GGA-PBEsol predicts that ZrAuGa in P-6m2, #187 has an a-axis lattice constant of 4.329 angstrom, a c of 6.676 angstrom, a mass per unit volume of 10.97 g/cm^3 and a mean nearest-neighbour (NN) spacing of 2.656 angstrom.
GGA-PBEsol gives Pt3Pd4Cu in I4/mmm, #139 (under 15 GPa) an a-axis lattice constant of 3.785 angstrom, a c of 15.14 angstrom, a mass per unit volume of 16.45 g/cm^3, a mean nearest-neighbour (NN) spacing of 2.645 angstrom and a mean Pd-site bond distance (CN = 12) of 2.677 angstrom.
HSE gives ordered In0.25Al0.75As0.125P0.125Sb0.75 in Cm, #8 (-4.5% equibiaxial strain in (001)) an a-axis lattice constant of 14.29 angstrom, a unit-cell parameter b of 8.238 angstrom, a c of 8.692 angstrom, a mass per unit volume of 4.763 g/cm^3, a mean nearest-neighbour (NN) spacing of 2.516 angstrom and a shortest Al–neighbor distance in the first coordination shell of 2.386 angstrom.
HSE predicts that MgCdSe2 in Amm2 (+1% biaxial strain in the (100) plane) has an a-axis lattice constant of 4.405 angstrom, a unit-cell parameter b of 9.009 angstrom, a c of 11.92 angstrom, a mass per unit volume of 4.139 g/cm^3, a mean nearest-neighbour (NN) spacing of 2.602 angstrom and a shortest Cd–neighbor distance in the first coordination shell of 2.653 angstrom.
GGA-PBEsol gives manganese(III) sulfide in R-3c, #167 (under 4.5 GPa) an a-axis lattice constant of 5.622 angstrom, a c of 15.21 angstrom, a mass per unit volume of 4.931 g/cm^3, a mean nearest-neighbour (NN) spacing of 2.236 angstrom, a shortest S–neighbor distance in the first coordination shell of 2.236 angstrom and a first-shell S bond distance (max.) of 2.280 angstrom.
HSE06+D3 gives CBrN in Pmmn, #59 (-0.8% equibiaxial strain in (010)) an a-axis lattice constant of 4.109 angstrom, a unit-cell parameter b of 6.088 angstrom, a c of 5.694 angstrom, a mass per unit volume of 2.470 g/cm^3, a mean nearest-neighbour (NN) spacing of 1.363 angstrom and a shortest N–neighbor distance in the first coordination shell of 1.156 angstrom. Experiment gives unstrained CBrN (Pmmn) a density of 2.015 g/cm³ (293 K).
r²SCAN gives GeSn6C in R3m, #160 (under 4 GPa) an a-axis lattice constant of 4.230 angstrom, a c of 42.63 angstrom, a mass per unit volume of 6.011 g/cm^3, a mean nearest-neighbour (NN) spacing of 2.532 angstrom, a shortest C–neighbor distance in the first coordination shell of 2.150 angstrom and a first-shell C bond distance (max.) of 2.150 angstrom.
HSE predicts that Ca2H3Br in P-3m1, #164 has an a-axis lattice constant of 3.906 angstrom, a c of 6.880 angstrom, a mass per unit volume of 2.979 g/cm^3, a mean nearest-neighbour (NN) spacing of 2.447 angstrom, a shortest H–neighbor distance in the first coordination shell of 2.268 angstrom and a first-shell H bond distance (max.) of 2.589 angstrom. Experiment gives Ca2H3Br (P-3m1) a = 3.914, c = 6.97 Å (cell quoted from ICSD entry 420928).
r2SCAN+rVV10 predicts that Pd2Se3 in R-3m (at 2 GPa) has an a-axis lattice constant of 3.688 angstrom, a c of 23.59 angstrom, a mass per unit volume of 8.065 g/cm^3, a mean nearest-neighbour (NN) spacing of 2.518 angstrom, a shortest Pd–neighbor distance in the first coordination shell of 2.483 angstrom and a first-shell Pd bond distance (max.) of 2.659 angstrom.
r²SCAN predicts that Rh2NiCuAl4 in Amm2, #38 (under 5 GPa) has an a-axis lattice constant of 4.172 angstrom, a unit-cell parameter b of 5.692 angstrom, a c of 8.431 angstrom, a mass per unit volume of 7.232 g/cm^3, a mean nearest-neighbour (NN) spacing of 2.507 angstrom and a shortest Cu–neighbor distance in the first coordination shell of 2.505 angstrom.
r²SCAN predicts that Ti2VPtN in P4/mmm, #123 (-0.5% equibiaxial strain in (110)) has an a-axis lattice constant of 4.124 angstrom, a c of 3.824 angstrom, a mass per unit volume of 9.084 g/cm^3, a mean nearest-neighbour (NN) spacing of 2.152 angstrom, a shortest N–neighbor distance in the first coordination shell of 1.912 angstrom and a first-shell N bond distance (max.) of 2.062 angstrom.
r²SCAN gives Nb8Co4SnSb3 in Cm (-2.4% biaxial strain in the (100) plane) an a-axis lattice constant of 11.04 angstrom, a unit-cell parameter b of 7.204 angstrom, a c of 7.649 angstrom, a mass per unit volume of 8.771 g/cm^3, a mean nearest-neighbour (NN) spacing of 2.499 angstrom and a shortest Sb–neighbor distance in the first coordination shell of 2.454 angstrom.
HSE gives NaLiZnTe2 in P3m1 (+3% biaxial strain in the (0001) plane) an a-axis lattice constant of 4.605 angstrom, a c of 7.502 angstrom, a mass per unit volume of 4.224 g/cm^3, a mean nearest-neighbour (NN) spacing of 2.801 angstrom, a shortest Li–neighbor distance in the first coordination shell of 2.756 angstrom and a first-shell Li bond distance (max.) of 3.269 angstrom.
GGA-PBEsol predicts that D019 WCo3 in P63/mmc (-2.4% biaxial strain in the (0001) plane) has an a-axis lattice constant of 4.925 angstrom, a c of 4.103 angstrom, a mass per unit volume of 13.90 g/cm^3, a mean nearest-neighbour (NN) spacing of 2.409 angstrom, a shortest Co–neighbor distance in the first coordination shell of 2.391 angstrom and a first-shell Co bond distance (max.) of 2.534 angstrom. As measured, unstrained WCo3 (P63/mmc) has a = 5.12, c = 4.116 Å (quoted from experiment).
HSE gives thoreaulite (Ta2SnO6) an a-axis lattice constant of 17.27 angstrom, a unit-cell parameter b of 4.866 angstrom, a c of 5.567 angstrom, a mass per unit volume of 8.188 g/cm^3, a mean nearest-neighbour (NN) spacing of 1.929 angstrom and a conventional unit-cell parameter β of 91.59 °.
GGA-PBEsol predicts that Pt3PdNi4 in P4mm, #99 has an a-axis lattice constant of 2.680 angstrom, a c of 14.22 angstrom, a mass per unit volume of 15.07 g/cm^3 and a mean nearest-neighbour (NN) spacing of 2.551 angstrom.